Within r²SCAN+rVV10 with HSE06 band edges, Fm-3m Ag(100) on I4/mmm Ca4Sb2O(001) (remark: this method failed a lab check: a barrier's change between two metals on one substrate) is found to have an n-type Schottky barrier height of 0.313 eV and a p-type Schottky barrier height of 1.05 eV. Within r²SCAN+rVV10 with HSE06 band edges, the Bi4Si3O12(100)/PtS(101) interface is found to have a valence-band offset (film minus the substrate) of -2.17 eV and a conduction-band offset (film minus the substrate) of 1.10 eV. Within r²SCAN+rVV10 with HSE06 band edges, Ti3Al(10-10) on top of Ba2SnO4(001), coincidence cell 2 (remark: this method failed a lab check: a barrier's change between two metals on one substrate) is found to have an n-type Schottky barrier height of 0.0368 eV and a p-type Schottky barrier height of 4.38 eV. the ZnTe(110)/LiC(011) interface was studied in r²SCAN+rVV10 with HSE06 band edges, where its valence-band offset (film minus the substrate) equals 2.15 eV and its conduction-band offset (film minus the substrate) equals -0.462 eV. Within r²SCAN+rVV10, Ag(111) on top of ZnAs2(100) is found to have a shortest distance across the interface of 2.55 Å and an interface dipole barrier of 0.303 eV. a Mo0.75W0.25Te2/HfSe2 van der Waals heterostructure was studied in r²SCAN+rVV10, where its adhesion energy equals 15.5 meV/Å², its separation between the two sheets equals 3.68 Å and its interfacial dipole step ΔV equals -0.125 eV. Ga2Te5(100) on top of hexagonal CdS(10-10) was studied in r²SCAN+rVV10, where its work of separation W_sep equals 0.357 J/m2, its shortest distance across the interface equals 2.90 Å and its interface dipole barrier equals -0.408 eV. Si(111) on top of PtS(101) was studied in r²SCAN+rVV10, where its work of separation W_sep equals 2.17 J/m2, its shortest distance across the interface equals 2.21 Å and its interface dipole barrier equals -0.498 eV. Within r²SCAN+rVV10 with HSE06 band edges, δ-NbN(100) on top of Sr2Ge(100) (remark: this method failed a lab check: a barrier's change between two metals on one substrate) is found to have an n-type Schottky barrier height of 0.531 eV and a p-type Schottky barrier height of 0.253 eV. sphalerite zinc telluride was studied in r²SCAN+rVV10, where its bulk modulus B0 equals 52 GPa. Experiment gives ZnTe (F-43m) a bulk modulus of 51 GPa. Within r²SCAN+rVV10, AlOCl on GaGeTe is found to have an adhesion energy of 10.7 meV/Å², a separation between the two sheets of 3.62 Å and an interfacial dipole step ΔV of -0.0738 eV. SrCuSF (P4/nmm) was studied in r²SCAN+rVV10, where its net magnetic moment μ equals 0.00 Bohr magnetons per atom.